DFT results

| crystal | space group | case | theory | remark | result | expt. |
|---|---|---|---|---|---|---|
| titanium monosilicide | Cmmm | - | r²SCAN | - | formation energy -0.53 eV/atom | TiSi (Pnma): formation enthalpy = -143 kJ/mol (mass spectrometry) |
| Fe6 Ge2 Si3 Sn1 | P3m1 | - | r²SCAN | doubtful: it includes the strain energy of another functional's geometry | formation energy -0.02 eV/atom | - |
| ordered BiSbSe0.5Te2.5 | P1 | - | PBEsol+D3(BJ) | doubtful: the gap is so narrow that the bands may be crossed or inverted | calculated band gap 0.08 eV | - |
| rutile vanadium dioxide | P4_2/mnm | (100)-oriented surface, film 4.6 angstroms in thickness | GGA-PBEsol | doubtful | mean distance to the nearest neighbour 1.781 Å; distance between the film's outermost nuclei 4.231 Å; shortest distance between two atoms 1.776 Å | - |
| ordered Cd0.8Zn0.2Se | I-4m2 | - | SevenNet-0 (machine-learned potential) | - | shear modulus (Hill average) 14.21 GPa; Young's modulus (Hill average) 38.71 GPa; elastic constant C11 70.05 GPa; elastic constant C12 29.39 GPa; elastic constant C13 40.95 GPa; elastic constant C33 59.15 GPa | - |
| K1 La1 O4 Ti1 | P4/nmm | (100)-oriented surface, film 7.6 angstroms in thickness | r²SCAN | - | calculated smallest direct gap 3.380 eV | bulk K1 La1 O4 Ti1 (P4/nmm): band gap = 4.09 eV (powder) |
| ordered In0.25Ga0.75Se | P3m1 | substitutional Zn on the Ga site (Zn_Ga) (site 2 of 3), 1-in-12 replacement | PBE+D3(BJ) | - | substitution energy 0.64 eV | - |
| AlBN2 | R3m | (11-20) surface, 5.7 Å film | PET-OMat-S (machine-learned potential) | - | surface energy 0.25 J/m2 | - |
| C1 Mo3 N3 Ti1 | P3m1 | neutral N vacancy (V_N) (site 2 of 3), 32 atoms per supercell, pure elements as reference | GGA-PBE | doubtful: it includes the strain energy of another functional's geometry | formation energy 2.86 eV | - |
| LiAg2 | P-3m1 | - | GGA-PBE | - | lattice constant a 2.926 Å; lattice constant c 6.856 Å; density 7.274 g/cm³; mean distance to the nearest neighbour 2.774 Å; shortest distance between two atoms 2.774 Å | - |
| vulcanite (copper(II) telluride) | Pmmn | nanosheet, 3 layers thick | PBE+D3(BJ) | - | density of states within about 0.2 eV of the Fermi level 0.329 states/eV per atom | - |
| lanthanum silver oxysulfide | P4/nmm | - | r²SCAN | - | calculated band gap 1.77 eV | - |
| Ga3Se2S | Cm | sheet, 2 layers | GGA-PBE | - | calculated band gap 1.63 eV | - |
| Hf2 N3 Ti1 | Immm | - | GGA-PBE | - | density of states within about 0.2 eV of the Fermi level 0.388 states/eV per atom | - |
| ordered Sn0.5Ge0.25Si0.25O2 | I-4 | neutral Sn vacancy (V_Sn) (8-fold site), 24-atom simulation cell | PBE+D3(BJ) | - | net spin moment of the cell 4 μB; largest spin moment on one atom 0.426 μB | - |
| ordered Sc0.5Al0.25Ga0.25N | Cm | - | PET-MAD-S 1.6 (machine-learned potential) | - | formation energy -1.46 eV/atom | - |
| Sc2GaAlO6 | R3 | Si substituting for Ga, 1 in 4 | GGA-PBEsol | - | calculated widest gap near the Fermi level 4.297 eV; calculated gap between filled and empty levels 0.000 eV | - |
| SrIrP | P213 | As substituting for P, 25% As | LDA | - | density of states within about 0.4 eV of the Fermi level 0.245 states/eV per atom | - |
| rock salt magnesia | - | (110)-oriented surface, film 10.5 angstroms in thickness | GGA-PBE | - | surface energy 2.14 J/m2 | MgO (Fm-3m): surface energy = 1.2 J/m² (experimental) |
| Cd5S2Se2Te | I-4m2 | neutral Cd vacancy (next to 4 S), 30-atom cell, from the pure elements | AM05 | doubtful: it includes the strain energy of another functional's geometry | formation energy 3.64 eV | - |
| ordered Cd0.5Mg0.25Zn0.25S0.75Te0.25 | Pm | neutral interstitial S (S_i), 32-atom simulation cell | HSE | - | calculated widest gap near the Fermi level 1.809 eV; calculated gap between filled and empty levels 1.809 eV | - |
| Nb1 Se4 Y1 | P2/m | substitutional Ti on the Nb site (Ti_Nb), 1-in-4 replacement | rev-vdW-DF2 | - | lattice constant a 5.942 Å; lattice constant b 3.746 Å; lattice constant c 6.721 Å; mean distance from the doped site to its 6 nearest neighbours 2.595 Å; change in volume per atom -0.301 % | - |
| RbFe2Bi2 | I4/mmm | (101) surface, 3.5 Å film | GGA-PBE | - | density of states within about 0.2 eV of the Fermi level 0.645 states/eV per atom; spin polarisation near the Fermi level -39.96 %; largest spin moment on one atom 2.666 μB | - |
| Fe2P-type Pd2Ge | - | - | LDA | - | density of states within about 0.4 eV of the Fermi level 0.224 states/eV per atom | - |
| B1 Ba2 Cl17 Zr6 | I4/m | substitutional Se on the Cl site (Se_Cl) (site 4 of 4), 1-in-17 replacement | PET-OMat-S+D3(BJ) (machine-learned potential) | - | substitution energy 2.22 eV | - |
| Pb2 Se2 Sn1 Te1 | Immm | (100)-oriented surface, film 4.3 angstroms in thickness | WC | doubtful: it includes the strain energy of another functional's geometry | surface energy 0.29 J/m2 | - |
| orthorhombic indium monosulfide | Pnnm | - | GW (G₀W₀@PBE) | - | calculated band gap 1.55 eV | band gap = 1.9 eV (single crystal, 300 K, optical measurements) |
| cubic perovskite SrNbO3 | - | - | r²SCAN | - | lattice constant a 4.037 Å; density 5.767 g/cm³; mean distance to the nearest neighbour 2.186 Å; mean distance from Sr to its 12 nearest neighbours 2.855 Å | a = 4.023 Å (cubic perovskite) |
| ZnTe | F-43m | (110) surface, 13.1 Å film | bond-order (force field) | - | surface energy 0.74 J/m2 | surface energy = 0.56 J/m² ((110) face, fracture energy, fracture experiments) |
| In2GaAs2Sb | P3m1 | Te substituting for As (next to 4 In), 1 in 8 | LDA | - | substitution energy 0.19 eV | - |
| As1 Ga2 N1 | P3m1 | - | PET-OMat-S (machine-learned potential) | - | volume 17.3 Å³/atom | - |
| ordered Sn1.5Ge1.5N4 | R3 | - | PBE0@PBE | - | calculated widest gap near the Fermi level 2.521 eV; calculated gap between filled and empty levels 2.521 eV | - |